{"compound": "trigonal Ta2CrMoP4", "space_group": "P3m1", "method": "PET-OMat-S (machine-learned potential)", "lowest zone-center optical phonon frequency (negative if imaginary) [cm^-1]": 105.0}
{"compound": "GeS", "system": "two-dimensional structure", "method": "DFT (LDA)", "lowest zone-center optical phonon frequency (negative if imaginary) [cm^-1]": -37.65}
{"compound": "trigonal CdHgZnS3", "space_group": "P3m1", "system": "-2% biaxial strain in the (0001) plane", "method": "Stillinger-Weber (force field)", "lowest zone-center optical phonon frequency (negative if imaginary) [cm^-1]": 54.41}
{"compound": "orthorhombic CuGaAsCl", "space_group": "I212121", "method": "PET-OMat-S (machine-learned potential)", "lowest zone-center optical phonon frequency (negative if imaginary) [cm^-1]": 12.47}
{"compound": "AuI", "space_group": "P63mc", "method": "DFT-PBEsol", "lowest zone-center optical phonon frequency (negative if imaginary) [cm^-1]": 14.83}
{"compound": "rhombohedral AuCu3OS", "space_group": "R3m", "method": "PBE+U+D3", "remark": "doubtful: it relaxed to a cell whose proportions differ from the given one's by over 8%", "lowest zone-center optical phonon frequency (negative if imaginary) [cm^-1]": 27.35}
{"compound": "tetragonal Li6O2ClBr", "space_group": "P4/mmm", "system": "+2% biaxial strain in the (001) plane, other dimensions held", "method": "MACE-MPA-0 (machine-learned potential)", "lowest zone-center optical phonon frequency (negative if imaginary) [cm^-1]": 81.90}
{"compound": "CuPt-ordered InGaP2", "system": "at 1.5 GPa", "method": "MACE-MPA-0 (machine-learned potential)", "lowest zone-center optical phonon frequency (negative if imaginary) [cm^-1]": 66.59}
{"compound": "ScHf2TaO8", "space_group": "I-4", "system": "+3% biaxial strain in the (001) plane, other dimensions held", "method": "DFT-PBEsol", "lowest zone-center optical phonon frequency (negative if imaginary) [cm^-1]": 55.42, "average high-frequency dielectric constant": 5.319, "orientationally averaged refractive index in the long-wavelength limit": 2.306, "refractive index difference ne − no": -0.137}
{"compound": "tetragonal SnCdS2", "space_group": "P4/mmm", "system": "+3% uniaxial strain along [100], other dimensions held", "method": "DFT-r2SCAN", "lowest zone-center optical phonon frequency (negative if imaginary) [cm^-1]": -52.69}
{"compound": "rhombohedral GaAlP2", "space_group": "R3m", "method": "DFT (LDA)", "lowest zone-center optical phonon frequency (negative if imaginary) [cm^-1]": 91.76}
{"compound": "Ca2CuO2Br2", "system": "two-dimensional structure, +1.6% biaxial strain in its plane", "method": "PET-OMAD-S (machine-learned potential)", "lowest zone-center optical phonon frequency (negative if imaginary) [cm^-1]": 52.57}
{"compound": "rhombohedral Mn2CoCuSb2", "space_group": "R3m", "method": "PET-OMat-S (machine-learned potential)", "lowest zone-center optical phonon frequency (negative if imaginary) [cm^-1]": 83.08}
{"compound": "orthorhombic TiW", "space_group": "Cmmm", "system": "+2.4% uniaxial strain along [001]", "method": "PET-MAD-S 1.6 (machine-learned potential)", "lowest zone-center optical phonon frequency (negative if imaginary) [cm^-1]": 133.4}
{"compound": "α-Zr", "system": "+1% uniaxial strain along [0001]", "method": "DFT-r2SCAN", "lowest zone-center optical phonon frequency (negative if imaginary) [cm^-1]": 87.94}
{"compound": "trigonal Si3Ge2Sn", "space_group": "P3m1", "system": "+1% biaxial strain in the (0001) plane", "method": "DFT-r2SCAN", "lowest zone-center optical phonon frequency (negative if imaginary) [cm^-1]": 59.55}
{"compound": "tetragonal MgIn", "space_group": "P4/mmm", "system": "+2% biaxial strain in the (110) plane, other dimensions held", "method": "AM05", "lowest zone-center optical phonon frequency (negative if imaginary) [cm^-1]": 128.7}
{"compound": "hexagonal HfLu", "space_group": "P-6m2", "system": "on the lattice of HfZr", "method": "MACE-MPA-0 (machine-learned potential)", "lowest zone-center optical phonon frequency (negative if imaginary) [cm^-1]": 76.48}
{"compound": "hexagonal TiCrB", "space_group": "P-62m", "method": "PET-OMat-S (machine-learned potential)", "lowest zone-center optical phonon frequency (negative if imaginary) [cm^-1]": 182.6}
{"compound": "trigonal GaScN2", "space_group": "P3m1", "method": "DFT-PBEsol", "lowest zone-center optical phonon frequency (negative if imaginary) [cm^-1]": 144.7, "average high-frequency dielectric constant": 6.605}
{"compound": "rhombohedral MgZnO2", "space_group": "R-3m", "system": "+1% uniaxial strain along [11-20], other dimensions held", "method": "MACE-MPA-0 (machine-learned potential)", "lowest zone-center optical phonon frequency (negative if imaginary) [cm^-1]": 101.2}
{"compound": "In2TeSe", "system": "two-dimensional structure", "method": "PET-OMat-S (machine-learned potential)", "lowest zone-center optical phonon frequency (negative if imaginary) [cm^-1]": 33.42}
{"compound": "rhombohedral La2PbSnO6", "space_group": "R-3", "method": "DFT-PBE", "lowest zone-center optical phonon frequency (negative if imaginary) [cm^-1]": 73.79}
{"compound": "trigonal Zn2NI", "space_group": "P3m1", "method": "vdW-DF-cx", "lowest zone-center optical phonon frequency (negative if imaginary) [cm^-1]": 35.06}
{"compound": "orthorhombic Zn2Hg3SeTe4", "space_group": "Imm2", "method": "PET-MAD-S 1.6 (machine-learned potential)", "lowest zone-center optical phonon frequency (negative if imaginary) [cm^-1]": 23.07}
{"compound": "tetragonal GeO2", "system": "+1% biaxial strain in the (001) plane", "method": "DFT-PBEsol", "lowest zone-center optical phonon frequency (negative if imaginary) [cm^-1]": 153.4, "average high-frequency dielectric constant": 4.444, "orientationally averaged refractive index in the long-wavelength limit": 2.108, "observed": "unstrained GeO2 (P42/mnm): electronic permittivity 4.1 (in the basal plane); unstrained GeO2 (tetragonal, rutile, P42/mnm): refractive index 2.05"}
{"compound": "hexagonal SnGe", "space_group": "P63mc", "method": "DFT-PBE", "lowest zone-center optical phonon frequency (negative if imaginary) [cm^-1]": 34.83}
{"compound": "CsCl-type RuSi", "space_group": "Pm-3m", "system": "+3.6% shear strain between [001] and [110]", "method": "DFT-r2SCAN", "lowest zone-center optical phonon frequency (negative if imaginary) [cm^-1]": 192.1}
{"compound": "cubic In3GaSb4", "space_group": "P-43m", "method": "DFT-PBE", "remark": "doubtful", "lowest zone-center optical phonon frequency (negative if imaginary) [cm^-1]": 34.28}
{"compound": "alpha-Tl", "method": "DFT (LDA)", "lowest zone-center optical phonon frequency (negative if imaginary) [cm^-1]": 33.37}
{"compound": "half-Heusler LuPtBi", "method": "DFT-PBEsol", "lowest zone-center optical phonon frequency (negative if imaginary) [cm^-1]": 120.9}
{"compound": "fluorite-type CoSi2", "system": "+2.4% biaxial strain in the (001) plane", "method": "DFT-r2SCAN", "lowest zone-center optical phonon frequency (negative if imaginary) [cm^-1]": 307.1}